First-principles data

formula & symmetry & case & lab value & method & remark & atomic volume [Å3/atom] \\
\hline
Hf$_{3}$B$_{4}$ & Immm & - & - & r²SCAN & - & 12 \\
CaV$_{2}$O$_{5}$ & Pmmn & - & - & GGA-PBEsol & - & 12 \\
TaMoW$_{2}$ & P2/m & - & - & r²SCAN+SOC & - & 16 \\
FeMn & Pm$\bar{3}$m & - & - & HSE12 & doubtful & 15 \\
BaZnO$_{2}$ & Cmcm & +2% isotropic strain within the (010) plane & unstrained BaZnO2 (P3121): volume = 16.84 Å³/atom (diffraction) & PET-OMAD-S (machine-learned potential) & - & 16 \\
Sr2PbSnO6 & P21/c & at 4 GPa & - & MACE-MPA-0 (machine-learned potential) & - & 14 \\
pilsenite (Bi$_{4}$Te$_{3}$) & - & - & volume = 34.22 Å³/atom (diffraction) & r²SCAN & - & 36 \\
Ga2Al2N3P & Cmm2 & - & - & PET-OMat-S (machine-learned potential) & - & 13 \\
In$_{3}$AlP$_{3}$As & Amm2 & -2.4% isotropic strain within the (010) plane & - & CHGNet 0.3.0 (machine-learned potential) & - & 25 \\
ZrTiO$_{4}$ & Pmc2$_{1}$ & - & - & r²SCAN & - & 19 \\
Ag$_{2}$CuAsSe$_{4}$ & I$\bar{4}$ & - & - & SevenNet-0 (machine-learned potential) & - & 25 \\
AuCdGaTe$_{3}$ & P1 & - & - & r²SCAN+D4 & - & 31 \\
TaSiP & P4/nmm & - & - & r²SCAN & - & 15 \\
PtCu$_{2}$Zn$_{3}$ & P4/mmm & - & - & r²SCAN+SOC & - & 13 \\
SrLaAu$_{2}$P$_{2}$ & P$\bar{3}$m1 & - & - & HSE12s & - & 23 \\
H$_{2}$Sn$_{2}$SOI$_{2}$ & Cm & - & - & rVV10 & - & 25 \\